Calculated properties

* ZrGeSi4N8 (Pm), uniaxial strain ε = +2% along [001]: GFN1-xTB (tight binding) computed smallest valence-to-conduction band gap at the same k-point 1.873 eV
* HfSeTe, freestanding sheet, ε_biax = +3% in plane: DFT (PBE) elastic strain energy 13.73 meV atom⁻¹, average in-plane stress (tensile positive) 1.751 N/m
* NbGe2 (I4/mmm), initial space group: Immm: PET-OMAD-S (machine-learned potential) ΔEf -0.36 eV per atom [experiment: NbGe2 (P6222): formation enthalpy -20.8 kcal/mol, or -0.301 eV/atom (298 K)]
* InGaS3 (C2/m), +1% biaxial strain in the (100) plane: PET-OMat-S (machine-learned potential) elastic strain energy 0.930 meV atom⁻¹, direction-averaged in-plane stress σip (positive for tension) 0.678 GPa
* SnO2 (P3221): DFT-LDA V/N 14.7 Å^3/atom [experiment: SnO2 (P42/mnm): volume 11.91 Å³/atom (diffraction)]
* Zn2Ga2O5 (P63/mmc), at the lattice parameters of Zn2In2O5: r2SCAN meta-GGA computed band gap Eg 0.94 eV
* VSn2 (P6222): MACE-MPA-0 (machine-learned potential) V/N 19.9 Å^3/atom [experiment: VSn2 (Fddd): volume 20.24 Å³/atom (diffraction)]
* Co3Ni (P2/m), uniaxial strain ε = +1% along [001]: DFT (PBEsol) DOS within ~0.2 eV of EF 0.859 states/eV per atom, spin polarization near EF -64.63 %, largest single-site spin moment (m_max) 1.653 Bohr magnetons, elastic strain energy 1.261 meV atom⁻¹, uniaxial stress (+ tensile, − compressive) 3.902 GPa